DFT results

- PdPtSi2 in Pmc21: DFT-PBEsol (remark: doubtful: it includes the strain energy of another functional's geometry) E_form -0.7 eV atom⁻¹
- La1 V1 Zn2 in P4/mmm, no. 123, at the lattice parameters of LaMnZn2: WC (remark: doubtful) DOS within ~0.2 eV of EF 1.085 states/eV per atom
- Bi2 S1 Te2, 2D slab, uniaxially strained by +2.4% along a shortest lattice vector: DFT-PBE VBM depth below vacuum 5.5 eV
- tungsten(IV) telluride (WTe2), 2D slab, uniaxially strained by +1.5% along a shortest lattice vector: HSE06@PBE calculated minimum vertical band gap 1.558 eV
- Fe3 Na3 O8 Ti1 in P2/m, no. 10: DFT-r2SCAN maximum atom-resolved spin moment 4.110 μ_B
- B1 In1 Sb2 in P3m1, no. 156: PET-OMat-S (machine-learned potential) cell volume per atom 26 Å3/atom
- Al3 N8 Nb3 in Pm, no. 6: DFT-PBEsol directionally averaged hole effective mass (harmonic mean) 1.594 m0
- C4 Mo1 Ti2 Zr1 in C2/m, no. 12, (001) biaxial strain, ε = +2.25%: DFT-PBEsol DOS within ~0.2 eV of EF 0.349 states/eV per atom, energy difference ΔE with respect to the unstrained lattice 18.38 meV atom⁻¹, average in-plane stress (tensile positive) 12.57 GPa
- Hf2 Nb1 O8 Ti1 in P2, no. 3: DFT-PBEsol cell volume per atom 13 Å3/atom
- VW3MoC4N in Cm, +0.75% uniaxial strain along [100]: MACE-MPA-0 (machine-learned potential) cell volume per atom 10 Å3/atom
- As1 Ga4 P3 in Cm, no. 8: SevenNet-0 (machine-learned potential) VRH shear modulus G 29.68 GPa, isotropic Young's modulus in the Voigt–Reuss–Hill (VRH) scheme 78.20 GPa
- Ni3 Sb2 Sn2 in C2/m, no. 12: DFT (LDA) cell length a 12.03 Å, cell parameter along the b axis 3.991 Å, cell parameter along the c axis 5.169 Å, density 9.011 g/cm3, average nearest-neighbor distance 2.531 Å, ∠(a, c) of the conventional cell 102.6 degrees
- CrSiTe3, sheet: DFT-HSE06 calculated electronic band gap 1.1 eV
- Ga2 N6 Sc1 Y3 in C2/m, no. 12: DFT-PBEsol cell volume per atom 12 Å3/atom
- Ni1 Ti2 in Fm-3m, no. 225: RPBE cell volume per atom 17 Å3/atom; vs experiment: Ni1 Ti2 (Fd-3m): volume = 15.11 Å³/atom (diffraction)
- scandium orthoaluminate (ScAlO3) in R3c, no. 161: DFT-PBEsol lowest q = 0 optical phonon frequency ν_opt (minus sign if imaginary) 236.8 cm^-1
- Nb2Ru3Co3 in P-4m2: DFT-r2SCAN calculated electronic band gap 0.0 eV
- Ge1 Si7 in R3m, no. 160: Tersoff (force field) cell volume per atom 20 Å3/atom
- Br3 Cl3 Cs2 Pb2 in Pmmm, no. 47: DFT-PBEsol directionally averaged hole effective mass (harmonic mean) 0.156 m0, E − E(P-4m2 ordering) -6.670 meV atom⁻¹
- Cd1 Ge1 S2 in I4/mcm, no. 140, ε_[001] = +2.25%, uniaxial: PBE+D3(BJ) cell length a 8.238 Å, cell parameter along the c axis 5.966 Å, density 4.087 g/cm3, average nearest-neighbor distance 2.464 Å, d_min(Cd–first shell) 2.983 Å, distance from cadmium to the furthest atom in its first coordination sphere 2.983 Å
- Zr2Nb4C3 in P-3m1: PET-OMat-S (machine-learned potential) incompressibility 179 GPa
- Cd2 Mg1 O6 Zn3 in R3, no. 146: SevenNet-l3i5 (machine-learned potential) VRH shear modulus G 30.76 GPa, isotropic Young's modulus in the Voigt–Reuss–Hill (VRH) scheme 84.38 GPa, C11 152.2 GPa, C12 90.77 GPa, C13 84.58 GPa, C33 162.2 GPa
- Al1 As5 Ga1 In3 in Cm, no. 8: DFT-PBE density 5.003 g/cm3, average nearest-neighbor distance 2.542 Å, cell length a 14.09 Å, cell parameter along the b axis 4.252 Å, cell parameter along the c axis 10.39 Å, ∠(a, c) of the conventional cell 119.5 degrees
- beta-InSe in P63/mmc: PBE+D3(BJ) VRH shear modulus G 13.79 GPa, isotropic Young's modulus in the Voigt–Reuss–Hill (VRH) scheme 35.25 GPa, C11 61.78 GPa, C12 20.67 GPa, C13 11.86 GPa